DFT results

| crystal | symmetry | system | functional | result | lab value |
|---|---|---|---|---|---|
| PbGeTeO6 | P312, trigonal | - | r2SCAN meta-GGA | volume 13.7 Å³ per atom | - |
| K2MoO4 | I4_1/a, tetragonal | - | r2SCAN meta-GGA | volume 20.6 Å³ per atom | K2MoO4 (C2/m): volume = 18.21 Å³/atom (diffraction) |
| CrMn2C2 | Pnma | no spin | DFT (PBE) | density 7.32 g/cm³; cohesive energy 5.58 eV/atom; states at Fermi level 0.794 per eV per atom | - |
| Li4Mg2P2Te | P3m1, trigonal | - | HSE06 with spin-orbit coupling | calculated band gap 2.19 eV | - |
| RbInGa2 | C2, monoclinic | - | r2SCAN meta-GGA | volume 28.1 Å³ per atom | - |
| Co5Ni3 | P63/mmc | - | r2SCAN meta-GGA | density 9.18 g/cm³; energy above competing phases 27 meV/atom; cohesive energy 4.69 eV/atom; states at Fermi level 0.97 per eV per atom | - |
| Y2Cr3O12 | R3, rhombohedral | - | r2SCAN+U | density 3.16 g/cm³ | - |
| CrF2 | Immm, orthorhombic | start: HSE06 | G0W0 from HSE06 | band gap by G0W0 from HSE06 6.41 eV; least direct gap within one spin by G0W0 from HSE06 6.47 eV; splitting of the conduction edge between the spins by G0W0 from HSE06 0.00 eV; splitting of the valence edge between the spins by G0W0 from HSE06 0.00 eV | - |
| Cu2MgSe2 | P-3m1, trigonal | - | r2SCANh | net magnetic moment 0.00 μB per atom | - |
| Na2W2O7 | Cmc2_1, orthorhombic | - | r2SCAN meta-GGA | volume 12.6 Å³ per atom | Na2W2O7 (Cmce): volume = 14.36 Å³/atom (diffraction) |
| CsZnBi | P63/mmc | - | r2SCAN+rVV10 | calculated band gap 0.00 eV | - |
| InTeCl | P21/c | - | r2SCAN meta-GGA | electronic permittivity by r2SCAN 5.93 | - |
| CsCl-type CsF | Pm-3m, cubic | - | DFT (PBE) | calculated least direct gap 5.96 eV | - |
| RbAgCdTe2 | I-4m2 | - | HSEsol | volume 31.5 Å³ per atom | - |
| AgAlS2 | R-3m, rhombohedral | - | r2SCAN+rVV10 | density 4.82 g/cm³; energy above competing phases 80 meV/atom; cohesive energy 4.08 eV/atom | AgAlS2 (chalcopyrite, I-42d): density = 3.94 g/cm³ |
| HgNiMnO4 | Imma, orthorhombic | - | DFT (PBE) | formation energy -0.98 eV per atom | - |